DFT results

When the (110) surface of TaAu5 in P4/mmm (8.2 Å film) is calculated with HSE06, the density of states within about 0.2 eV of the Fermi level is 0.426 states/eV per atom.
Measurements on PtS2 (P-3m1) find a volume of 18.26 Å³/atom (diffraction). When PtS$_{2}$ (platinum disulfide) in R$\bar{3}$m is calculated with LDA (remark: doubtful: it relaxed to a cell whose proportions differ from the given one's by over 8%), the volume is 17.5 Å³/atom.